DFT results

According to PBEsol+SOC, CrAlH6 (chromium aluminum hydride) (space group #148) has a computed electronic band gap of 1.4 eV. At the HSE06 level, Cs4Pt2S2TeSe (space group Cm) (at 4 GPa) shows a computed electronic band gap of 2.1 eV. In the lab, unstrained V2O5 (layered V2O5 (PDF 41-1426), Pmmn) shows a highest zone-centre phonon of 996 cm⁻¹ (powder, operando Raman spectroscopy). According to PET-OMat-S+D3(BJ) (machine-learned potential), V2O5 (space group P-1) (+2% uniaxial strain along [100], other dimensions held) (remark: without LO-TO splitting) has a highest Γ-point phonon frequency of 986 cm⁻¹. Measurements on CaMgAsO4F (C2/c) find a volume of 12.11 Å³/atom (diffraction). At the rMS-RPBEl level, CaMgAsO4F (space group C2/c) shows an average volume per atom of 13 Å³/atom. At the r²SCAN+D4 level, GaAlAs2 (gallium aluminum arsenide) (space group #25) shows a computed Eg (direct) of 1.696 eV. At the PET-OMAD-S (machine-learned potential) level, the Mg-Ga-Al compound MgGaAl (space group #74) shows an average volume per atom of 18 Å³/atom. At the PBEsol+DMFT level, the V-Au compound V4Au (space group #87) (in the Ta4Au lattice) shows a computed electronic band gap of 0.0 eV. At the AM05 level, Ba2Al4Si3As (space group #115) shows an average volume per atom of 22 Å³/atom.